First-principles data

We ran r²SCAN on cubic Ga2Ir (Fm-3m) and found that its ΔEf is -0.44 eV/atom.

We ran HSE06 on hexagonal CuNiMo (P-6m2) and found that its Debye temperature from elastic constants is 467.9 K.

When trigonal AlTlPAs (P3m1) is calculated with MACE-MPA-0 (machine-learned potential), the Hill shear modulus is 23.64 GPa, the Hill-averaged Young's modulus is 62.96 GPa, the C11 is 96.81 GPa, the C12 is 48.86 GPa, the C13 is 39.48 GPa and the C33 is 112.7 GPa.

We ran r²SCAN on rhombohedral AlTi2N (R3m) and found that its electronic DOS in a window of about ±0.2 eV centered on the Fermi energy is 0.442 states/eV per atom, its average band velocity magnitude at EF is 3.816 10⁵ m/s, its isotropically averaged Drude plasma energy is 3.879 eV, its in-plane Drude plasma frequency is 4.270 eV, its ħω_p,c is 2.946 eV and its mean ρ0 × λ over crystal directions is 14.19 10⁻¹⁶ Ω m².

We ran r²SCAN on tetragonal Al2InP2As (I-4m2) (remark: doubtful) and found that its average electron effective mass is 0.34 m_e.

When rhombohedral Sc2OSeF2 (R-3m) is calculated with HSE06, the calculated min. direct gap is 2.946 eV.

We ran MACE-MPA-0 (machine-learned potential) on tetragonal Ca4AsSbO (I4mm) and found that its Hill shear modulus is 32.01 GPa, its Hill-averaged Young's modulus is 77.74 GPa, its C11 is 95.15 GPa, its C12 is 28.37 GPa, its C13 is 22.56 GPa and its C33 is 74.64 GPa.

We ran PET-MAD-S 1.6 (machine-learned potential) on monoclinic Pt4Si3Ge (Pm) (uniaxial strain ∥ [001]: -2%) and found that its lowest Γ-point phonon frequency excluding acoustic modes (imaginary reported as negative) is -32.98 cm^-1.

When SrNi2Si2 (I4/mmm) (-3.6% biaxial strain in the (001) plane, other dimensions held) is calculated with PBEsol, the electronic DOS in a window of about ±0.2 eV centered on the Fermi energy is 0.616 states/eV per atom, the strain energy is 35.22 meV per atom and the half-trace of the in-plane stress tensor (compression negative) is -10.35 GPa.

When TlIn3Br4 (Cmmm) is calculated with PBEsol (remark: without LO-TO splitting), the highest Γ-point phonon frequency is 98 cm^-1.

We ran LDA on rhombohedral SnRbAs (R3m) and found that its hole effective mass (harmonic mean over directions) is 0.203 m_e.

We ran rev-vdW-DF2 on trigonal selenium ((11-20) plane strained biaxially by -0.8%) and found that its calculated VBM–CBM gap is 0.57 eV. As measured, unstrained Se (P3121) has a band gap of 1.8 eV (0 K).

We ran r2SCAN+rVV10 on tetragonal AuPdSc2 (P4/mmm) and found that its electronic DOS in a window of about ±0.2 eV centered on the Fermi energy is 0.685 states/eV per atom and its average band velocity magnitude at EF is 5.664 10⁵ m/s.

When cubic barium aluminum tantalate (Ba2AlTaO6) (Fm-3m) (at 8 GPa) is calculated with LDA, the lowest Γ-point phonon frequency excluding acoustic modes (imaginary reported as negative) is 150.1 cm^-1, the relative permittivity εr (electronic contribution, averaged over directions) is 4.728, the static refractive index n(0) averaged over directions is 2.174 and the birefringence Δn (ne − no) is 0.000.

We ran PBEsol on monoclinic CuAuRb2Se2 (C2/m) and found that its lowest Γ-point phonon frequency excluding acoustic modes (imaginary reported as negative) is 24.41 cm^-1, its relative permittivity εr (electronic contribution, averaged over directions) is 5.130 and its static refractive index n(0) averaged over directions is 2.265.

We ran PET-MAD-S 1.6 (machine-learned potential) on Mo3RuN4 (P-3m1) (remark: doubtful: the cell is unstable against strain in DFT) and found that its bulk modulus B is 268 GPa.

When tetragonal CaSrS6 (P-4) is calculated with PET-OMat-S (machine-learned potential), the ΔEf is -0.95 eV/atom.

When monoclinic InSi3C3N (Pm) is calculated with PBEsol, the static k value is 11.3.

We ran r²SCAN on stannite copper manganese tin sulfide (I-42m) ((110) plane strained biaxially by +0.5%) and found that its maximum local spin moment is 4.311 μ_B, its strain energy is 0.378 meV per atom and its half-trace of the in-plane stress tensor (compression negative) is 0.609 GPa. Experimentally, unstrained Cu2MnSnS4 (I-42m) has an ordered moment of 4.28 μB (single crystal, for Mn, 2 K, single-crystal neutron diffraction).

We ran PET-OMat-S (machine-learned potential) on CaLuTeSe (R3m) (remark: without LO-TO splitting) and found that its highest Γ-point phonon frequency is 187 cm^-1.

When orthorhombic Hf3CO2 (Immm) is calculated with MACE-MPA-0 (machine-learned potential), the V/N is 12.3 Å^3/atom.

When cubic InMg7 (Fm-3m) is calculated with LDA, the lowest Γ-point phonon frequency excluding acoustic modes (imaginary reported as negative) is 89.53 cm^-1.

When hexagonal TiSiC2 (P6_3mc) (at the lattice parameters of HfSiC2) is calculated with MS-PBEl, the calculated min. direct gap is 1.252 eV.

When cubic indium vanadate (InVO4) (F-43m) is calculated with PBEsol, the ΔEf is -1.95 eV/atom.

When tetragonal ScY3Mg2 (P4/mmm) is calculated with optB88-vdW (remark: doubtful: it includes the strain energy of another functional's geometry), the ΔEf is -0.03 eV/atom.

When tetragonal Ga2CdZr (P4/mmm) (at 1.5 GPa) is calculated with PBEsol, the V/N is 17.5 Å^3/atom.

When Ga3Al2N3As2 (R3m) is calculated with LDA, the electronic DOS in a window of about ±0.2 eV centered on the Fermi energy is 0.126 states/eV per atom.

We ran PET-OMat-S (machine-learned potential) on monoclinic WO3 (P21/c) (-2% uniaxial strain along [100]) and found that its V/N is 13.9 Å^3/atom. Experiment gives unstrained WO3 (P21/c) a volume of 13.24 Å³/atom (diffraction).

We ran HSE06 on hexagonal Nb4GePN2 (P-6m2) and found that its V/N is 13.5 Å^3/atom.

When cubic Fe4MoSc (F-43m) is calculated with r²SCAN (remark: doubtful), the density is 7.364 g cm⁻³, the average nearest-neighbor distance ⟨dNN⟩ is 2.578 Å, the unit-cell parameter a is 6.901 Å and the Fe-site bond length averaged over the 6 nearest neighbours is 2.440 Å.

When rhombohedral K5H4F (R-3m) is calculated with r2SCAN+D3(BJ) (remark: without LO-TO splitting), the highest Γ-point phonon frequency is 830 cm^-1.

When tetragonal BaKSeBr (P4/mmm) is calculated with M06-2X, the calculated VBM–CBM gap is 5.20 eV.